Calculated properties

compound & space group & functional & volume per atom [Å³ per atom] & experiment \\
\hline
TlV5Se8 & Cm & r2SCAN & 21.3 & TlV5Se8 (C2/m): volume = 19.62 Å³/atom (diffraction) \\
rock-salt SeSn & - & vdW-DF-cx & 26.7 & volume = 27.27 Å³/atom (diffraction) \\
triclinic AuGd₃O₆ & P1̄ & PBE & 14.4 & volume = 14.15 Å³/atom (diffraction) \\
Li3ScBr6 & C2 & r2SCAN+rVV10 & 24.2 & - \\
SrCaSe2 & I41/amd & HSE06 & 28.6 & - \\
tetragonal AlMoTi₂ & P4/mmm & r2SCAN & 16.1 & - \\
RaBa2WO6 & I4/m & HSE06 & 17.3 & - \\
TiMn2AlC2 & P63/mmc & r2SCAN & 10.9 & - \\
tetragonal Mg₂STe & P4₁2₁2 & PBE & 29.3 & - \\
Ti2MnFe & Fm-3m & r2SCAN & 14.1 & - \\
BeTlSb & P-6m2 & r2SCAN & 26.3 & - \\
tetragonal NaOTl & P4/nmm & HSE06 & 20.0 & - \\
hexagonal Co₃Re₂Ta₂ & P6/mmm & r2SCAN & 13.8 & - \\
tetragonal MnO₄V & P4̄2₁m & r2SCAN & 9.5 & - \\
infinite-layer FeO₂Sr & P4/mmm & r2SCAN & 13.7 & volume = 13.84 Å³/atom (diffraction) \\
Zr3In & Pm-3m & PBE & 22.4 & volume = 22.18 Å³/atom (diffraction) \\
Ba2Sr3Mn5O15 & P4/mmm & r2SCAN+U & 11.3 & - \\
tetragonal KMgSb & P4/nmm & r2SCAN+rVV10 & 31.4 & volume = 31.65 Å³/atom (diffraction) \\
rhombohedral La₂MgO₆Ru & R3̄ & r2SCAN & 12.2 & - \\
monoclinic Cd₃CrZr₂ & Pc & PBE & 21.5 & - \\
rhombohedral Au₅Pd₂Sc₃Zn₄ & R3̄m & r2SCAN & 16.7 & - \\
orthorhombic AcClPo & Pnma & r2SCAN+rVV10 & 32.0 & - \\
orthorhombic AuLa₂O₆Ru & Pnnm & r2SCAN & 15.2 & - \\
tetragonal AgHoSe₂ & I4̄2d & r2SCAN & 30.0 & - \\
orthorhombic Cs₂F₅HV₂ & Amm2 & r2SCAN+U & 18.2 & - \\
hexagonal Cd₃Sm & P6₃/mmc & r2SCAN & 24.4 & - \\
orthorhombic AgGaMn₂S₄ & Pmn2₁ & r2SCAN & 21.5 & - \\
tetragonal F₄LaSr & P4/mmm & r2SCAN & 16.5 & - \\
orthorhombic perovskite FeO₃Ti & - & r2SCAN+U & 10.2 & FeO3Ti (R-3): volume = 10.53 Å³/atom (diffraction) \\
tetragonal F₃Li₃O₃W & I4̄m2 & r2SCAN+rVV10 & 10.3 & - \\
rhombohedral AuCdSn₃ & R3̄m & r2SCAN & 29.2 & - \\
rhombohedral PbTe₂Tl₂ & R3̄m & r2SCAN & 36.3 & - \\